DFT results

tetragonal intermetallic RhPd (space group P4/mmm, tetragonal) | DFT (PBEsol) | lattice constant a: 2.714 Å | lattice constant c: 3.801 Å | density: 12.41 g/cm³ | mean distance to the nearest neighbour: 2.701 Å | shortest distance from Rh to its first shell of neighbours: 2.701 Å | longest distance from Rh to its first shell of neighbours: 2.714 Å
tetragonal ZrHfSi2O8 (space group I-4, tetragonal) | DFT (PBE) | lattice constant a: 4.759 Å | lattice constant c: 10.57 Å | density: 6.297 g/cm³ | mean distance to the nearest neighbour: 1.746 Å
orthorhombic intermetallic TiNbRu2 (space group Pmma, orthorhombic), (001) in-plane biaxial strain of -1% | DFT (PBE) | lattice constant a: 4.378 Å | lattice constant b: 3.049 Å | lattice constant c: 9.066 Å | density: 9.410 g/cm³ | mean distance to the nearest neighbour: 2.641 Å | shortest distance from Ru to its first shell of neighbours: 2.618 Å
monoclinic caustic soda, (010) in-plane biaxial strain of +0.75% | DFT (PBEsol) | lattice constant a: 3.432 Å | lattice constant b: 3.363 Å | lattice constant c: 5.697 Å | density: 2.111 g/cm³ | mean distance to the nearest neighbour: 1.421 Å | shortest distance from H to its first shell of neighbours: 0.978 Å; vs measured: unstrained NaOH (Cmcm): density = 2.03 g/cm³
Ba2ScMn3O8 (space group P4/mmm) | PBE+U | lattice constant a: 3.913 Å | lattice constant c: 11.73 Å
ZrTiIr4 (space group F-43m), at 15 GPa | DFT (PBEsol) | lattice constant a: 7.161 Å | density: 16.43 g/cm³ | mean distance to the nearest neighbour: 2.674 Å | shortest distance from Ir to its first shell of neighbours: 2.527 Å | longest distance from Ir to its first shell of neighbours: 2.537 Å | change in volume: -4.782 %
KLaNbRuO6 (space group F-43m), -1.5% uniaxial strain along [111] | DFT (PBEsol) | lattice constant a: 7.876 Å | density: 6.364 g/cm³ | mean distance to the nearest neighbour: 2.120 Å | shortest distance from Nb to its first shell of neighbours: 1.961 Å | longest distance from Nb to its first shell of neighbours: 1.966 Å | mean transverse strain: 0.565 %
hexagonal Hg (quicksilver) (space group P6/mmm, hexagonal) | DFT (PBE) (remark: doubtful) | lattice constant a: 5.560 Å
rhombohedral zirconium tantalum carbide (Zr2Ta3C5) (space group R-3m, rhombohedral), (0001) in-plane biaxial strain of -1.2% | DFT (PBEsol) | lattice constant a: 3.162 Å | lattice constant c: 39.59 Å | density: 11.41 g/cm³ | mean distance to the nearest neighbour: 2.238 Å | shortest distance from Ta to its first shell of neighbours: 2.212 Å | longest distance from Ta to its first shell of neighbours: 2.230 Å
tetragonal cadmium zinc sulfide (Cd6ZnS7) (space group I-4m2, tetragonal), (110) in-plane biaxial strain of -3% | DFT-LDA | lattice constant a: 4.052 Å | lattice constant c: 38.96 Å | density: 5.019 g/cm³ | mean distance to the nearest neighbour: 2.448 Å | shortest distance from Cd to its first shell of neighbours: 2.480 Å | longest distance from Cd to its first shell of neighbours: 2.483 Å
Ga2AlNP2 (space group Imm2), at 5 GPa | DFT (PBE) | lattice constant a: 3.599 Å | lattice constant b: 3.652 Å | lattice constant c: 14.93 Å | density: 4.102 g/cm³ | mean distance to the nearest neighbour: 2.150 Å | shortest distance from P to its first shell of neighbours: 2.284 Å
orthorhombic yttrium scandium gallium nitride (YScGaN3) (space group Imm2, orthorhombic), under an applied pressure of 10 GPa | DFT (PBEsol) | lattice constant a: 3.150 Å | lattice constant b: 4.580 Å | lattice constant c: 9.347 Å | density: 6.048 g/cm³ | mean distance to the nearest neighbour: 2.164 Å | shortest distance from Sc to its first shell of neighbours: 2.150 Å
trigonal magnesium zinc oxide (Mg2ZnO3) (space group P-3m1, trigonal) | DFT (PBEsol) | lattice constant a: 2.997 Å | lattice constant c: 7.308 Å | density: 4.733 g/cm³ | mean distance to the nearest neighbour: 2.106 Å | shortest distance from Zn to its first shell of neighbours: 2.138 Å | longest distance from Zn to its first shell of neighbours: 2.138 Å
monoclinic manganese zinc sulfide (MnZnS2) (space group Cm, monoclinic), (010) in-plane biaxial strain of +2% | DFT (PBEsol) | lattice constant a: 6.618 Å | lattice constant b: 3.746 Å | lattice constant c: 6.803 Å | density: 3.837 g/cm³ | mean distance to the nearest neighbour: 2.324 Å | shortest distance from Zn to its first shell of neighbours: 2.329 Å
monoclinic SnGe7Se8 (space group Cm, monoclinic), uniaxial strain ε = +1% along [100] | rev-vdW-DF2 | lattice constant a: 8.933 Å | lattice constant b: 7.815 Å | lattice constant c: 11.05 Å | density: 5.419 g/cm³ | mean distance to the nearest neighbour: 2.601 Å | shortest distance from Sn to its first shell of neighbours: 2.793 Å
pyrite-type platinum diantimonide | r2SCAN meta-GGA | lattice constant a: 6.501 Å | density: 10.60 g/cm³ | mean distance to the nearest neighbour: 2.696 Å | shortest distance from Pt to its first shell of neighbours: 2.696 Å | longest distance from Pt to its first shell of neighbours: 2.696 Å; vs measured: a = 6.43 Å (cubic), density = 10.91 g/cm³ (geversite, pyrite type)
orthorhombic Pb2Cs2Br3I3 (space group Pmmm, orthorhombic), under an applied pressure of 0.5 GPa | DFT (PBEsol) | lattice constant a: 5.801 Å | lattice constant b: 6.029 Å | lattice constant c: 12.46 Å | density: 4.956 g/cm³ | mean distance to the nearest neighbour: 3.217 Å | shortest distance from Cs to its first shell of neighbours: 4.165 Å
orthorhombic strontium vanadium iron oxide (Sr6V3FeO14) (space group Amm2, orthorhombic) | PBE+U | lattice constant a: 5.560 Å | lattice constant b: 5.535 Å | lattice constant c: 20.38 Å
monoclinic titanium platinum silicide (Ti3PtSi4) (space group Pm, monoclinic) | DFT (PBEsol) | lattice constant a: 4.924 Å | lattice constant b: 3.716 Å | lattice constant c: 6.333 Å | density: 6.466 g/cm³ | mean distance to the nearest neighbour: 2.463 Å | β of the conventional cell: 91.64 °
Sc2O2S (space group P63/mmc), +1% uniaxial strain along [1-100] | DFT (PBEsol) | lattice constant a: 3.532 Å | lattice constant c: 12.43 Å | density: 3.834 g/cm³ | mean distance to the nearest neighbour: 2.213 Å | shortest distance from Sc to its first shell of neighbours: 2.093 Å | longest distance from Sc to its first shell of neighbours: 2.145 Å; vs measured: unstrained Sc2O2S (P63/mmc): a = 3.52, c = 12.519 Å
orthorhombic Zn5SSe3Te (space group Imm2, orthorhombic), (001) in-plane biaxial strain of -1.5% | DFT (PBEsol) | lattice constant a: 3.958 Å | lattice constant b: 3.959 Å | lattice constant c: 28.72 Å | density: 5.338 g/cm³ | mean distance to the nearest neighbour: 2.425 Å | shortest distance from Se to its first shell of neighbours: 2.435 Å
orthorhombic intermetallic AuCuSn8 (space group C222, orthorhombic), uniaxial strain ε = +2% along [100] | DFT (PBEsol) | lattice constant a: 6.566 Å | lattice constant b: 11.50 Å | lattice constant c: 6.425 Å | density: 8.286 g/cm³ | mean distance to the nearest neighbour: 2.776 Å | shortest distance from Au to its first shell of neighbours: 2.855 Å
tetragonal intermetallic Y2Pd2Pb (space group P4/mbm, tetragonal), uniaxial strain ε = +1% along [001] | r2SCAN meta-GGA | lattice constant a: 7.761 Å | lattice constant c: 3.751 Å | density: 8.787 g/cm³ | mean distance to the nearest neighbour: 2.871 Å | shortest distance from Pd to its first shell of neighbours: 2.744 Å | longest distance from Pd to its first shell of neighbours: 3.068 Å; vs measured: unstrained Y2Pd2Pb (P4/mbm): a = 7.726, c = 3.678 Å (diffraction)
trigonal lithium copper chloride (Li2CuCl3) (space group P-3m1, trigonal), under an applied pressure of 9 GPa | DFT (PBEsol) | lattice constant a: 3.417 Å | lattice constant c: 8.239 Å | density: 3.664 g/cm³ | mean distance to the nearest neighbour: 2.400 Å | shortest distance from Cu to its first shell of neighbours: 2.416 Å | longest distance from Cu to its first shell of neighbours: 2.416 Å
Ruddlesden-Popper dibarium stannate, (110) in-plane biaxial strain of +1.5% | DFT (PBEsol) | lattice constant a: 4.163 Å | lattice constant c: 13.36 Å | density: 6.564 g/cm³ | mean distance to the nearest neighbour: 2.244 Å | shortest distance from Sn to its first shell of neighbours: 2.081 Å | longest distance from Sn to its first shell of neighbours: 2.086 Å; vs measured: Ba2SnO4 (I4/mmm): density = 6.4 g/cm³ (nanostructure, experimental, nanocrystalline powder, hydrostatic in toluene); unstrained Ba2SnO4 (I4/mmm): a = 4.146, c = 13.29 Å (powder X-ray diffraction)
cubic indium vanadium oxide (InVO2) (space group Fd-3m, cubic) | PBE+U | lattice constant a: 9.524 Å
hexagonal tantalum niobium vanadium nitride (Ta3Nb2VN6) (space group P-6, hexagonal), uniaxial strain ε = +1% along [0001] | DFT (PBE) | lattice constant a: 5.184 Å | lattice constant c: 5.817 Å | density: 10.59 g/cm³ | mean distance to the nearest neighbour: 2.076 Å | shortest distance from N to its first shell of neighbours: 2.034 Å | longest distance from N to its first shell of neighbours: 2.181 Å
trigonal Co3NiSiPb (space group P3m1, trigonal), uniaxial strain ε = -1% along [0001] | DFT (PBEsol) | lattice constant a: 3.941 Å | lattice constant c: 5.676 Å | density: 10.24 g/cm³ | mean distance to the nearest neighbour: 2.345 Å | shortest distance from Pb to its first shell of neighbours: 2.607 Å | longest distance from Pb to its first shell of neighbours: 3.169 Å
nitratine (NaNO3) (space group R-3c), at 2 GPa | DFT (PBEsol) | lattice constant a: 5.061 Å | lattice constant c: 15.77 Å | density: 2.421 g/cm³ | mean distance to the nearest neighbour: 1.475 Å | shortest distance from O to its first shell of neighbours: 1.259 Å | longest distance from O to its first shell of neighbours: 1.259 Å; vs measured: NaNO3 (soda niter (calcite type), R-3c) at ambient pressure: a = 5.07, c = 16.829 Å (298 K, X-ray diffraction); NaNO3 (trigonal, R-3c) at ambient pressure: density = 2.26 g/cm³ (single crystal)
hexagonal intermetallic Ni7Al2Ga2 (space group P-6m2, hexagonal), (0001) in-plane biaxial strain of -3% | DFT (PBE) | lattice constant a: 3.889 Å | lattice constant c: 10.02 Å | density: 7.650 g/cm³ | mean distance to the nearest neighbour: 2.359 Å | shortest distance from Ni to its first shell of neighbours: 2.245 Å | longest distance from Ni to its first shell of neighbours: 2.680 Å
rhombohedral aluminum indium gallium sulfide (AlInGa2S6) (space group R3, rhombohedral), uniaxial strain ε = -1.5% along [11-20] | DFT-LDA | lattice constant a: 6.183 Å | lattice constant c: 16.70 Å | density: 4.313 g/cm³ | mean distance to the nearest neighbour: 2.379 Å | shortest distance from In to its first shell of neighbours: 2.484 Å | longest distance from In to its first shell of neighbours: 2.688 Å
rhombohedral intermetallic Au4Li (space group R-3m, rhombohedral) | DFT (PBE) | lattice constant a: 2.886 Å | lattice constant c: 35.62 Å | density: 15.40 g/cm³ | mean distance to the nearest neighbour: 2.786 Å | shortest distance from Au to its first shell of neighbours: 2.719 Å | longest distance from Au to its first shell of neighbours: 3.051 Å